Simulation summary

C4H6I2N2Zn (Cmcm); rVV10; V/N: 16.8 Å³ per atom [measured: volume = 17.37 Å³/atom (220 K, diffraction)]
AgSeO3 (C2/m); DFT (LDA); V/N: 14.1 Å³ per atom